Calculated properties

Q: What does PET-MAD-S 1.6 (machine-learned potential) give for CsSnF3 (Pm-3m)?
A: The cell volume per atom is 21 Å^3/atom.
When CsSnF3 (P21/c) is measured, the volume is 22.72 Å³/atom (296 K, diffraction).

Task: estimate the PET-MAD-S 1.6+D3(BJ) (machine-learned potential) result for HfSi5N8 (Pm).
Answer: cell volume per atom 11 Å^3/atom

Q: What does PET-OMAD-S (machine-learned potential) give for rock-salt mercuric telluride (Fm-3m)?
A: The cell volume per atom is 27 Å^3/atom.
Experiment gives HgTe (F-43m) a volume of 33.70 Å³/atom (diffraction).

Q: What does SevenNet-l3i5+D3(BJ) (machine-learned potential) give for BiSb3Te6 (R3m) (uniaxially strained by -1% along [1-100])?
A: The cell volume per atom is 32 Å^3/atom.

Task: estimate the DFT-PBEsol result for AlCu (R-3m).
Answer: cell volume per atom 13 Å^3/atom
When AlCu (C2/m) is measured, the volume is 14.03 Å³/atom (diffraction).

Q: What does DFT (LDA) give for Bi4SSeTe4 (C2/m) (at a pressure of 4 GPa)?
A: The cell volume per atom is 29 Å^3/atom.

Task: estimate the DFT-PBE result for Ga6NP5 (C222).
Answer: cell volume per atom 19 Å^3/atom

Q: What does DFT-PBEsol give for InAl2N2As (P3m1)?
A: The cell volume per atom is 15 Å^3/atom.